SCAN run on PdPtSn2 (No. 31) finished: calculated band-gap energy = 0.00 eV
DFT-r2SCAN run on Ba2TiSnO6 (No. 123), under uniaxial strain of +1.2% in the [001] direction finished: total energy per atom referenced to zero strain = 1.300 meV atom⁻¹, uniaxial stress (+ tensile, − compressive) = 2.804 GPa
DFT-PBE run on inverse spinel ferrosoferric oxide, under uniaxial strain of -2.4% in the [111] direction (remark: not the ground state; doubtful: the cells may be in different spin or electronic states, so their differences needn't come from the stated change) finished: magnetic moment = 1.67 μ_B/atom; vs experiment: unstrained Fe3O4 (Fd-3m): saturation moment per atom 0.586 μB (approximate)
DFT-r2SCAN run on YPt2PbP (P4/nmm) finished: formation energy from the elements = -0.72 eV per atom
DFT (LDA) run on tetragonal barium titanium oxide, -3% equibiaxial strain in (100) (remark: doubtful) finished: lowest zone-center optical phonon frequency (negative if imaginary) = -227.3 1/cm
DFT-PBEsol run on Mg3CdO4 (No. 221), +2% equibiaxial strain in (001) (remark: without LO-TO splitting) finished: highest Γ-point phonon frequency = 602 1/cm
DFT-PBE run on FePt2Ni (P4/mmm) (remark: doubtful: it includes the strain energy of another functional's geometry) finished: formation energy from the elements = -0.18 eV per atom
PW91 run on Al3As2Sb (No. 156), under uniaxial strain of +0.75% in the [0001] direction finished: calculated minimum direct band gap = 0.634 eV
vdW-DF run on MnAuNiIn (No. 216), shear strain of +1.12% between the [110] and [001] directions finished: DOS within ~0.2 eV of E_F = 0.570 states/eV per atom, mean carrier speed at the Fermi energy = 5.742 10⁵ m/s, spin polarisation in the vicinity of the Fermi level = -31.27 %, maximum site-projected spin moment = 3.694 Bohr magnetons
PBE+D3(BJ) run on AlB5P6 (No. 187) finished: crystallographic density D_x = 2.188 g/cm^3, average distance from each atom to its closest neighbor = 1.938 Å, length of lattice vector a = 3.357 Å, unit-cell edge length c = 20.75 Å, mean P-site bond distance (CN = 3) = 1.938 Å
DFT-PBE run on Hf3MoC2N2 (P4mm) finished: atomic volume = 11.7 Å³ per atom
GFN1-xTB (tight binding) run on willemite-II trisilicon tetranitride, +1% equibiaxial strain in (111) finished: calculated minimum direct band gap = 4.995 eV; vs experiment: unstrained Si3N4 (c (cubic), Fd-3m): band gap 4.8 eV
CHGNet 0.3.0 (machine-learned potential) run on AlB2-type TiB2 (P6/mmm), at 8 GPa finished: lowest zone-center optical phonon frequency (negative if imaginary) = 247.1 1/cm
DFT (LDA) run on InGa2Al5N8 (P-42m), -1.5% biaxial strain in the (001) plane finished: calculated minimum direct band gap = 2.462 eV
DFT (LDA) run on GeBi4Te7 (P-3m1) finished: average electron effective mass = 0.11 m_0; vs experiment: electron mass 0.27 m_e (conductivity mass, strongly degenerate n-type, reflectivity)
DFT (LDA) run on AuInSn (Amm2), +2% uniaxial strain along [001] finished: DOS within ~0.4 eV of E_F = 0.391 states/eV per atom
GFN1-xTB (tight binding) run on Mo4S7Se (No. 8) (remark: doubtful: it relaxed to a cell whose proportions differ from the given one's by over 8%) finished: atomic volume = 18.2 Å³ per atom
SevenNet-l3i5 (machine-learned potential) run on WMo (No. 40) finished: formation energy from the elements = -0.05 eV per atom
GFN1-xTB (tight binding) run on boron monoarsenide (No. 194), +1% equibiaxial strain in (0001) finished: atomic volume = 17.4 Å³ per atom; vs experiment: unstrained BAs (F-43m): volume 13.63 Å³/atom (diffraction)
HSE06@PBE run on InGaS2, nanosheet, -1.5% equibiaxial in-plane strain (remark: doubtful) finished: ionization energy = 7.20 eV
DFT-PBE run on MgZn3O4 (No. 156) finished: formation energy from the elements = -1.75 eV per atom
DFT-PBE run on Zn4InScO7 (P63/mmc) finished: average electron effective mass = 0.21 m_0
DFT-r2SCAN run on HfNbCN (No. 160) finished: formation energy from the elements = -1.32 eV per atom
PET-MAD-S 1.6 (machine-learned potential) run on KLaZr2O6 (No. 121), +0.8% equibiaxial strain in (001) finished: atomic volume = 14.0 Å³ per atom
RPBE run on iron disilicide (No. 123) finished: DOS within ~0.2 eV of E_F = 0.389 states/eV per atom, mean carrier speed at the Fermi energy = 2.293 10⁵ m/s
PBEsol+D3 run on Sn2S3Se (No. 156) (remark: doubtful) finished: m_h* (harmonic average over directions) = 0.609 m_0
DFT-PBEsol run on Al8P3As5 (Pm), -1.2% uniaxial strain along [001] finished: lowest zone-center optical phonon frequency (negative if imaginary) = 60.39 1/cm
RPBE run on VCrSi2 (No. 4) finished: atomic volume = 12.9 Å³ per atom
PBE+D3(BJ) run on SbGa3P4 (No. 160) finished: formation energy from the elements = -0.15 eV per atom
DFT (LDA) run on Rb4CrS4 (No. 215) (remark: doubtful: it includes the strain energy of another functional's geometry) finished: formation energy from the elements = -1.01 eV per atom
Stillinger-Weber (force field) run on 8H-zinc(II) sulfide, initial structure: P63mc, variant 1 finished: atomic volume = 19.7 Å³ per atom; vs experiment: volume 19.71 Å³/atom (8-layer polytype, diffraction)
HSE06@PBE run on Zn4TeSe3 (No. 215) finished: calculated band-gap energy = 1.95 eV